Calculated properties

We ran r2SCAN on trigonal Ta$_2$TiSi$_2$C$_5$ (P3m1) (under biaxial strain of -4.5% in the (11$\bar{2}$0) plane, other dimensions fixed) and found that its average nearest-neighbor distance is 1.911 Å, its minimum first-shell distance around Ti is 1.924 Å and its distance from Ti to its farthest first-shell neighbor is 2.014 Å.

We ran AM05 on Z phase (TaCrN) (under biaxial strain of +1.5% in the (001) plane, other dimensions fixed) and found that its electronic density of states near the Fermi level (within about 0.2 eV) is 0.382 states/eV per atom, its E(ε) − E(0) is 12.71 meV atom⁻¹ and its mean biaxial stress (tension positive) is 12.17 GPa.

When M'-lutetium tantalate (P2/c) is calculated with PET-OMAD-S (machine-learned potential), the V/N is 12.5 Å3/atom. Experiment gives it a volume of 11.92 Å³/atom (diffraction).

When hexagonal Na$_3$Ba$_3$P$_2$Sb (P$\bar{6}$2m) is calculated with AM05, the V/N is 29.8 Å3/atom.

We ran PBEsol on cubic TiRuAl$_2$ (F$\bar{4}$3m) (at 8 GPa) and found that its V/N is 13.6 Å3/atom.

When orthorhombic SrAlPt$_2$Ga$_4$ (Amm2) is calculated with r2SCAN, the heat of formation is -0.55 eV per atom.

When tetragonal SrMg$_6$Y (P4/mmm) is calculated with HSE06, the electronic density of states near the Fermi level (within about 0.2 eV) is 0.628 states/eV per atom.

We ran LDA on hexagonal LaScIn$_4$ (P6/mmm) (remark: doubtful) and found that its electronic density of states near the Fermi level (within about 0.2 eV) is 0.447 states/eV per atom.

When cubic TiAuZnAl (F$\bar{4}$3m) is calculated with SevenNet-l3i5 (machine-learned potential), the C11 is 110.0 GPa, the C12 is 126.3 GPa and the C44 is 37.08 GPa.

When orthorhombic SrSnO$_3$ (strontium stannate) (Imma) (shear strain of +0.75% between the [010] and [100] directions) is calculated with PBEsol, the E(ε) − E(0) is 0.116 meV atom⁻¹ and the shear stress component is 0.382 GPa.

We ran SG4 on trigonal ordered CdSe$_{0.5}$Te$_{0.5}$ (P3m1) and found that its calculated E$_g$ (direct) is 0.235 eV.

When tetragonal Ba$_2$In$_2$O$_5$ (barium indate) (I$\bar{4}$2m) is calculated with LDA (remark: doubtful: it includes the strain energy of another functional's geometry), the heat of formation is -2.35 eV per atom.